Calculated properties

| Crystal | Symmetry | System | Functional | Remark | Result | experiment |
|---|---|---|---|---|---|---|
| Sr2CaPBi | P4/mmm | - | r2SCAN+D4 | - | atomic volume 35.8 Å^3/atom | - |
| WMoRuNi | Pmm2 | - | PBEsol | - | average DOS within approximately ±0.2 eV of the Fermi level 0.942 states/eV per atom; mean Fermi speed 3.490 10⁵ m/s; Hill-averaged shear modulus GH 110.0 GPa; Young's modulus (Voigt–Reuss–Hill average) 293.4 GPa; isotropic Poisson ratio (VRH) 0.334; polycrystalline P-wave velocity 5.759 km s⁻¹ | - |
| InBiS2 | C2/m | at 1.5 gigapascals | PBEsol | - | atomic volume 24.6 Å^3/atom | - |
| Ti2FeRuCo2Al2 | P-4m2 | - | SevenNet-l3i5 (machine-learned potential) | - | lowest Γ-point phonon frequency excluding acoustic modes (imaginary reported as negative) 103.9 cm⁻¹ | - |
| LaPd4Al3 | C2/m | biaxial ε∥ = +2%, (0001) plane | PBEsol | doubtful: it relaxed to a cell whose proportions differ from the given one's by over 8% | atomic volume 17.7 Å^3/atom | - |
| ScCu3AlO6 | R3m | - | MACE-MPA-0 (machine-learned potential) | - | enthalpy of formation -1.81 eV atom⁻¹ | - |
| SrPd3B | Imma | - | PBEsol | without LO-TO splitting | highest phonon wavenumber at q = 0 (without LO–TO splitting) 536 cm⁻¹ | - |
| In4PAsSb2 | I-42m | - | r2SCANh | - | calculated band gap 0.46 eV | - |
| NpCo2 | Fd-3m | +1.5% biaxial strain in the (001) plane | r²SCAN | - | average DOS within approximately ±0.2 eV of the Fermi level 1.634 states/eV per atom; spin polarisation near the Fermi level 58.54 %; maximum spin magnetic moment on a single atom 3.436 Bohr magnetons | unstrained NpCo2 (Fd-3m): ordered moment 0.5 μB (powder, for Np, 5 K, polarized neutron diffraction at 60 kOe) |
| CaCu2O3 | Pmmn | under biaxial strain of +1% in the (001) plane, other dimensions fixed | r²SCAN | - | calculated band gap 0.00 eV | - |
| LiAlC | P63/mmc | - | r²SCAN | - | conduction-band effective mass 0.30 m0 | - |
| Sr2Bi2O2Se3 | C2/m | biaxial ε∥ = -1.5%, (001) plane | PBEsol | - | conduction-band effective mass 0.44 m0 | - |
| Y4HfTi3O14 | R-3m | - | PBEsol | - | enthalpy of formation -3.47 eV atom⁻¹ | - |
| SnB2VO6 | R-3 | - | r²SCAN | - | calculated band gap 0.46 eV | - |
| Cd3ZnS3Se | R3m | - | PET-OMat-S (machine-learned potential) | - | atomic volume 20.5 Å^3/atom | - |
| Na2ScInCl6 | R3 | +0.75% [1-100] uniaxial strain | HSE06 | - | calculated band gap 3.67 eV | - |
| YTiNi | Pnma | on the lattice of ScTiNi | r²SCAN | - | Debye characteristic temperature from elastic data 292.6 K | - |
| LiNbPtZn | F-43m | - | LAK | - | atomic volume 15.1 Å^3/atom | - |
| Ni2AgSn | Ama2 | at 2 GPa | r²SCAN | - | longest Sn–X distance (X = first-shell neighbor) 2.860 Å; volumetric change -1.338 % | - |
| Sn3Pb4SeTe6 | C2/m | - | HSE06 | - | calculated band gap 0.55 eV | - |
| Fe5Pt4Ni | P4/mmm | +1.5% [001] uniaxial strain | PBEsol | - | average DOS within approximately ±0.2 eV of the Fermi level 0.665 states/eV per atom; spin polarisation near the Fermi level -39.49 %; maximum spin magnetic moment on a single atom 2.882 Bohr magnetons; uniaxial stress (+ tensile, − compressive) 3.487 GPa | - |
| AgSc4AlSe8 | P-42m | +1.2% uniaxial strain along [100] | HSE06 | - | calculated band gap 2.60 eV | - |
| Ga6AlN3As4 | R3m | on the lattice of Ga6AlN3P4 | r²SCAN | - | average DOS within approximately ±0.4 eV of the Fermi level 0.065 states/eV per atom | - |
| Ta4W2Mo3 | P-3m1 | - | rSCAN | - | average DOS within approximately ±0.2 eV of the Fermi level 0.594 states/eV per atom | - |